Mn$_{2}$Ti$_{5}$N$_{8}$ [#139] by r²SCAN => average volume per atom 9.8 Å³ per atom
MnNb$_{12}$O$_{11}$ [#139] by r²SCAN => average volume per atom 13.0 Å³ per atom
MnO [P42/mnm] by r2SCAN+U => average volume per atom 13.9 Å³ per atom [experimental value: MnO (Fm-3m): volume 10.97 Å³/atom (diffraction)]
TiNb$_{3}$S$_{6}$ [#182] by r²SCAN => average volume per atom 18.2 Å³ per atom
zinc(II) oxide [#63] by r²SCAN => average volume per atom 10.4 Å³ per atom [experimental value: ZnO (P63mc): volume 11.90 Å³/atom (298 K, diffraction)]
Li$_{10}$MnVO$_{7}$ [#156] by r2SCAN+U => average volume per atom 8.5 Å³ per atom
CuIn$_{3}$Si$_{2}$ [#10] by r²SCAN => average volume per atom 22.6 Å³ per atom
Ti$_{6}$IrCu [#99] by r²SCAN => average volume per atom 15.9 Å³ per atom